DFT results

| crystal | space group | case | observed | functional | remark | result |
|---|---|---|---|---|---|---|
| IrCoNiSi6 | Imm2 | neutral Co interstitial, 36-atom cell, from the pure elements | - | revPBE | doubtful: it includes the strain energy of another functional's geometry | energy of formation 0.10 eV |
| BeGeAs2 | #160 | (11-20) slab, 5.7 Å thick | - | LDA | - | γ_surf 1.04 J/m2 |
| zinc blende indium(III) nitride | - | (110) slab, 3.6 Å thick | - | GGA-PBE | - | γ_surf 1.04 J/m2 |
| LuScSi2O7 | #5 | - | - | r²SCAN | - | calculated largest energy gap near the Fermi level 5.183 eV; calculated electronic gap between occupied and empty levels 5.183 eV |
| cadmium metastannate | #155 | substitutional nitrogen on the oxygen site (NO) (4-fold site), doped with 8.33% nitrogen | - | GGA-PBEsol | - | unit cell dimension a 5.578 Å; lattice parameter c 14.51 Å; ⟨d⟩ from the doped site to its 4 NNs 2.170 Å; lattice volume change on a per-atom basis 0.548 % |
| rutile MnF2 | P42/mnm | - | a = 4.873 Å (rutile) | GGA-PBE | - | unit cell dimension a 4.935 Å; lattice parameter c 3.322 Å |
| 2H-tin(IV) sulfide | - | 2D slab, thickness of 4 layers | SnS2 (P-3m1): electron affinity = 4.16 eV (single crystal, 300 K, slight surface contamination, possible band bending, XPS and IPES) | r2SCAN+D3(BJ) | - | EA 5.19 eV |
| Mo2Pt3Au3 | #99 | - | - | r²SCAN | - | DOS near EF (about ±0.4 eV) 1.473 states/eV per atom |
| Mg3Cd2Zn3S8 | #35 | - | - | r²SCAN | - | hole eff. mass (directional harmonic avg.) 0.561 m₀ |
| TaSnS3Se | Pm | sheet, 2 layers | - | r2SCAN+D3(BJ) | - | cleavage energy Ecl 0.35 J/m2 |
| LiPd | - | slab model of the (11-20) surface, ≈10-Å-thick layer | - | LDA | - | workfunction 3.72 eV |
| hexagonal diamond elemental tin | #194 | (0001) slab, 15.1-Å-thick slab passivated with hydrogen | - | GGA-PBEsol | - | DOS near EF (about ±0.2 eV) 0.028 states/eV per atom; surface energy referenced to the bulk and molecular H2 0.374 J/m2 |
| FeCoNi | #107 | (100) slab, 6.2 Å thick | - | SevenNet-0 (machine-learned potential) | - | γ_surf 2.21 J/m2 |
| MgCdZnO3 | P3m1 | Al substituting for Zn, 1 in 4 | - | GGA-PBE | doubtful | substitution energy E_sub -2.62 eV |
| Sn3Si5 | #215 | neutral silicon vacancy (VSi) (next to 1 Si and 3 Sn), Sn-rich case, periodic cell with 32 atoms | - | r2SCAN+rVV10 | doubtful: it includes the strain energy of another functional's geometry | energy of formation 2.40 eV |
| InGa2Sb3 | I-4m2 | (100) surface, 6.6 Å film | - | LDA | doubtful | workfunction 4.70 eV |
| hexagonal molybdenum monophosphide | - | (11-20) slab, 9.7 Å thick | - | GGA-PBE | - | DOS near EF (about ±0.2 eV) 0.898 states/eV per atom |
| Sc2Ni2Sn | P4/mbm | - | a = 7.093, c = 3.38 Å (diffraction) | GGA-PBE | - | unit cell dimension a 7.114 Å; lattice parameter c 3.404 Å; density 6.285 g/cm^3; mean NN distance 2.631 Å; shortest interatomic distance d_min 2.482 Å |
| GaAlP2 | R3m | neutral Ga vacancy, 28-atom cell, from the pure elements | - | SevenNet-0+D3(BJ) (machine-learned potential) | - | energy of formation 2.92 eV |
| BiNb2SbS4 | P-3m1 | Cl substituting for S (site 2 of 2), 1 in 16 | - | GGA-PBEsol | doubtful | DOS near EF (about ±0.4 eV) 0.272 states/eV per atom |
| LiGaAsI | #160 | (11-20) slab, 6.2 Å thick | - | PBE+D3 | doubtful: it includes the strain energy of another functional's geometry | γ_surf 0.51 J/m2 |
| Sc2YAlSi4O14 | #5 | - | - | r²SCAN | doubtful | me* 6.22 m₀ |
| ferroelectric LiNbO3 | R3c | (11-20) surface, 7.7 Å film | bulk LiNbO3 (R3c): smallest direct gap = 4.0 eV (single crystal, 298 K, direct transition) | HSE06 | - | calculated min. direct gap 4.013 eV |
| molybdenum tetraboride | #71 | (110) slab, 7.6 Å thick | - | PET-OMat-S (machine-learned potential) | - | γ_surf 1.86 J/m2 |